Computed values

## cassiterite (stannic oxide), point defect Na<sub>Sn</sub>, 12.5% Na
HSE06 results
remark: doubtful
calculated widest gap near the Fermi level: 0.818 eV
measured: undoped SnO2 (tetragonal, P42/mnm): band gap 3.6 eV

## LiNbO3-type ZnGeO3 in R3c, Au substituting for Zn, 1 in 8
HISS results
calculated widest gap near the Fermi level: 3.124 eV
calculated gap between filled and empty levels: 3.124 eV
net spin moment of the cell: 1 μB
largest spin moment on one atom: 0.607 μB

## Mg<sub>3</sub>CdO<sub>4</sub> in Pmn2<sub>1</sub>, no. 31, point defect Cu<sub>Mg</sub> (site 2 of 2), 1 in 12
HSE06 results
calculated widest gap near the Fermi level: 3.108 eV
calculated gap between filled and empty levels: 3.108 eV
net spin moment of the cell: 1 μB
largest spin moment on one atom: 0.784 μB

## SiBiTe<sub>3</sub>, point defect Ge<sub>Bi</sub> in a sheet, 1 in 6
HSE06 results
calculated widest gap near the Fermi level: 1.340 eV
net spin moment of the cell: 1 μB
largest spin moment on one atom: 0.120 μB

## Na<sub>2</sub>TiGeO<sub>5</sub> in P4/nmm, no. 129, point defect Va<sub>Ti</sub><sup>×</sup>, 36-atom cell
HSE06 results
calculated widest gap near the Fermi level: 3.224 eV
calculated gap between filled and empty levels: 0.391 eV
net spin moment of the cell: 4 μB
largest spin moment on one atom: 1.669 μB

## Al<sub>2</sub>NP in Pmc2<sub>1</sub>, no. 26, point defect As<sub>N</sub>, 1 in 16
LDA results
calculated widest gap near the Fermi level: 0.620 eV
calculated gap between filled and empty levels: 0.620 eV

## cotunnite HfO2 in Pnma, Ag substituting for Hf, 1 in 8
HSEsol results
calculated widest gap near the Fermi level: 3.371 eV
calculated gap between filled and empty levels: 1.500 eV
net spin moment of the cell: 1 μB
largest spin moment on one atom: 0.298 μB
measured: undoped HfO2 (phase not stated): band gap 5.93 eV

## TiSiC<sub>2</sub> in P-4m2, no. 115
optB88-vdW results
calculated widest gap near the Fermi level: 0.450 eV
calculated gap between filled and empty levels: 0.450 eV

## 2H-molybdenum(IV) telluride in P6<sub>3</sub>/mmc, no. 194
PBEsol results
calculated widest gap near the Fermi level: 0.725 eV
calculated gap between filled and empty levels: 0.725 eV
measured: band gap 1.0 eV (2H)

## InGa<sub>6</sub>As<sub>7</sub> in Cm, no. 8, point defect P<sub>As</sub> (site 5 of 7), 1 in 21
TASK results
calculated widest gap near the Fermi level: 1.075 eV
calculated gap between filled and empty levels: 1.075 eV

## Cl4K2RbTl in P2/m, #10, substitutional Br impurity at the Cl site (Br_Cl) (next to 3 K, 1 Rb and 2 Tl), 1 in 16
SCAN0 results
calculated widest gap near the Fermi level: 5.996 eV
calculated gap between filled and empty levels: 5.996 eV

## lanthanum lutetium oxide (LaLuO<sub>3</sub>) in Pnma, no. 62, point defect Ba<sub>La</sub>, 1 in 8
HSE06 results
remark: doubtful: the run may have ended in a false, metastable or unconverged electronic or spin state
calculated widest gap near the Fermi level: 6.284 eV
calculated gap between filled and empty levels: 0.000 eV
measured: LaLuO3 (Pnma): optical gap 5.6 eV (at an unstated temperature, on a single crystal)

## In<sub>7</sub>N<sub>2</sub>PAs<sub>4</sub> in Imm2, no. 44, point defect Va<sub>N</sub><sup>×</sup> (site 1 of 2), 28-atom cell
r2SCAN results
calculated widest gap near the Fermi level: 0.232 eV
calculated gap between filled and empty levels: 0.000 eV

## A-lanthanum(III) oxide, point defect Eu<sub>La</sub>, 1 in 18
DD-r2SCANH results
remark: doubtful
calculated widest gap near the Fermi level: 4.381 eV
measured: undoped La2O3 (P-3m1): band gap 5.4 eV

## Sr<sub>3</sub>MnN<sub>3</sub> in Cmcm, no. 63
PBEsol0 results
calculated widest gap near the Fermi level: 2.040 eV
calculated gap between filled and empty levels: 2.040 eV
largest spin moment on one atom: 1.876 μB

## BaCa<sub>2</sub>Br<sub>6</sub> in P-31m, no. 162, point defect Ba<sub>Ca</sub><sup>×</sup>, 27-atom cell
r2SCAN results
calculated widest gap near the Fermi level: 5.436 eV
calculated gap between filled and empty levels: 5.436 eV

## MgSnSb<sub>2</sub> in I-42d, no. 122
HISS results
calculated widest gap near the Fermi level: 1.395 eV
calculated gap between filled and empty levels: 1.395 eV

## Mg2Ag4Ga2OF13 in P1, close pair
HSE06 results
calculated widest gap near the Fermi level: 1.513 eV
calculated gap between filled and empty levels: 1.379 eV
net spin moment of the cell: 2 μB
largest spin moment on one atom: 0.623 μB

## NaCoF<sub>3</sub> in Cmcm, no. 63, point defect Cl<sub>F</sub> (site 1 of 2), 1 in 18
r2SCAN results
remark: doubtful: the cell isn't fully relaxed
calculated widest gap near the Fermi level: 1.348 eV
calculated gap between filled and empty levels: 1.348 eV

## barium boride (BaB<sub>6</sub>) in Pm-3m, no. 221, point defect Sr<sub>Ba</sub>, 1 in 4
B3LYP results
remark: doubtful
calculated widest gap near the Fermi level: 0.757 eV
calculated gap between filled and empty levels: 0.757 eV

## B-vanadia, point defect Pt<sub>V</sub>, 8.33% Pt
DD-PBE0 results
calculated widest gap near the Fermi level: 1.067 eV
calculated gap between filled and empty levels: 1.060 eV
net spin moment of the cell: 1 μB
largest spin moment on one atom: 0.432 μB
measured: V2O5 (Pmmn): band gap 2.17 eV (n-type, bulk oxide)

## Ga<sub>3</sub>Al<sub>4</sub>P<sub>2</sub>As<sub>5</sub> in R3m, no. 160
PBEsol results
calculated widest gap near the Fermi level: 0.976 eV
calculated gap between filled and empty levels: 0.976 eV

## BeGePAs in I212121, neutral P vacancy, 64-atom cell
HSE06 results
remark: doubtful
calculated widest gap near the Fermi level: 0.451 eV

## Mo<sub>3</sub>S<sub>4</sub> in R-3, no. 148, point defect I<sub>S</sub> (4-fold site), 1 in 16
r2SCAN results
calculated widest gap near the Fermi level: 0.669 eV
calculated gap between filled and empty levels: 0.000 eV
measured: undoped Mo3S4 (Mo6PbS8 type, R-3): band gap 0 eV (a metal, no gap)